Calculated properties

PdPtTe2Se2 [P3m1, trigonal] by PBEsol -> lattice constant a 3.910 Å, lattice constant c 9.799 Å
YNi2Si2 [I4/mmm, tetragonal] by PBE -> lattice constant a 3.970 Å, lattice constant c 9.552 Å, density 5.789 g/cm³, mean distance to the nearest neighbour 2.457 Å, shortest distance between two atoms 2.307 Å [measured: a = 3.959, c = 9.55 Å (diffraction)]
In6Te3Se2S [Cm, monoclinic] by r2SCAN (remark: doubtful: it includes the strain energy of another functional's geometry) -> energy of formation -0.5 eV per atom
Ru3Ir5 [Amm2, orthorhombic], neutral Ru vacancy defect (v_{Ru}) (site 1 of 3), 32-atom simulation cell, Ir-rich chemical potentials by r2SCAN -> defect formation energy 1.4 eV